Task: estimate the r2SCANh result for delafossite CuFeO2 (R-3m) (remark: the magnetic order is undecided).
Answer: magnetic moment 0.00 μ_B/atom
In the lab, it shows a saturation moment per atom of 1.25 μB (delafossite, rhombohedral, powder, in a saturating field, 8 K, pulsed-field magnetization).

Task: estimate the r2SCAN+rVV10 result for BaCdSiTe4 (P4/nbm).
Answer: shear elastic modulus 11 GPa and E-modulus 27 GPa

Task: estimate the r²SCAN result for the (0001) facet of Zr6Hg6C5 (P-6m2).
Answer: surface energy per unit area 0.23 J/m^2

Task: estimate the the study of adsorption in HSE06+D4 (starting from r2SCAN's structures) result for the (1 0 1) facet of diplatinum silicide (I4/mmm).
Answer: ΔE_ads of H (HSE06-D4) -0.02 eV, ΔE_ads of S (HSE06-D4) -0.66 eV and E_ads(H) − E_ads(S) (HSE06+D4) 0.64 eV

Task: estimate the HSE06 result for Cd23PtSe24 (P-1).
Answer: ΔHf -0.60 eV per atom

Q: What does r²SCAN give for the (0001) facet of Ga3AlO6 (R-3)?
A: The ionisation energy is 6.90 eV.

Task: estimate the r²SCAN result for LuSc3As4 (Pm-3m).
Answer: ΔHf -1.60 eV per atom

Q: What does r2SCAN+rVV10 give for MgCdP2S6 (C2)?
A: The V/N is 21.3 Å³ per atom.